Computed values

When BiPd in R-3m is calculated with WC, the density of states within about 0.2 eV of the Fermi level is 0.461 states/eV per atom and the mean Fermi velocity is 8.947 10⁵ m/s.

When MoWB8 in C2/m is calculated with rev-vdW-DF2, the calculated band gap is 0.00 eV.

We ran PBE on α-quartz germania in P3_221 ((11-20) in-plane biaxial strain of +0.75%) and found that its mean electron mass is 0.43 electron masses.

We ran PBEsol on InAlSb2 in P3m1 and found that its calculated band gap is 0.40 eV.

When perovskite sodium antimonate in Pnma (relaxed from Pna2_1) is calculated with PBEsol, the volume is 11.5 Å³ per atom. In experiments on NaSbO3 (Pnma), the volume is 11.21 Å³/atom (diffraction).

We ran PET-OMat-S (machine-learned potential) on YPt2Ga2 in I4/mmm (remark: without LO-TO splitting) and found that its top optical phonon is 267 cm⁻¹.

When Hf2GeSiO8 in Cmm2 ([001], [100] shear strain component = +3.6%) is calculated with r2SCAN, the mean distance to the nearest neighbour is 1.868 Å, the shortest distance from O to its first shell of neighbours is 1.771 Å and the longest distance from O to its first shell of neighbours is 2.091 Å.

When CdZnS2 in P3m1 is calculated with HSE06@PBE, the calculated band gap is 2.38 eV.

We ran LDA on indium monotelluride in C2/m and found that its lowest optical phonon at the zone centre (negative if imaginary) is 48.07 cm⁻¹.

When In2B2N3As in Pmm2 is calculated with rVV10 (remark: without LO-TO splitting), the top optical phonon is 933 cm⁻¹.

We ran PBEsol on Y2InN3 in P-3m1 (10 GPa) and found that its calculated smallest direct gap is 1.869 eV.

When ZnSn3O4 in I4mm (uniaxial [001] strain of +2%, laterally clamped) is calculated with PBE+D3(BJ), the mean distance to the nearest neighbour is 2.102 Å, the shortest distance from Zn to its first shell of neighbours is 2.020 Å and the longest distance from Zn to its first shell of neighbours is 2.020 Å.